tin dioxide [#154], (0001) face, slab thickness = 10.6 Å / HSE06@PBE / CBM depth below vacuum 5.6 eV [experimental value: SnO2 (P42/mnm): electron affinity 4.8 eV]
MgHfB4 [Pmmm] / DFT-PBE (remark: doubtful: it includes the strain energy of another functional's geometry) / E_form -0.5 eV/atom
Ni [Fm-3m] / DFT-PBEsol / net magnetization 0.6 μ_B/atom [experimental value: saturation moment per atom 0.606 μB (at absolute zero)]
thallium arsenic selenide [#160], point defect As_Tl×, 28 atoms per supercell / PBE0 (remark: doubtful) / calculated largest gap near EF 1.333 eV [experimental value: undoped Tl3AsSe3 (R3m): band gap 1.3 eV]
Mg₅Al₃ [#38] / DFT-PBE / calculated VBM–CBM gap 0.0 eV
iron monoboride [#62] / DFT (LDA) / density of states within about 0.2 eV of the Fermi energy 0.802 states/eV per atom / spin polarisation in the vicinity of the Fermi level -73.05 % / maximum site-projected spin moment 1.234 μB [experimental value: ordered moment 1.1 μB (for Fe, 4 K, magnetisation)]
HfTi₂TaSi₈ [#6], point defect V_Si× (site 3 of 8), 24 atoms per supercell / DFT-PBE / mean radial displacement of the defect's first coordination shell (positive outward) -0.023 Å / greatest distance moved by any host atom 0.144 Å
TiGeSb [#129], (100) face, slab thickness = 7.4 Å / DFT-PBEsol / work function Φ 4.2 eV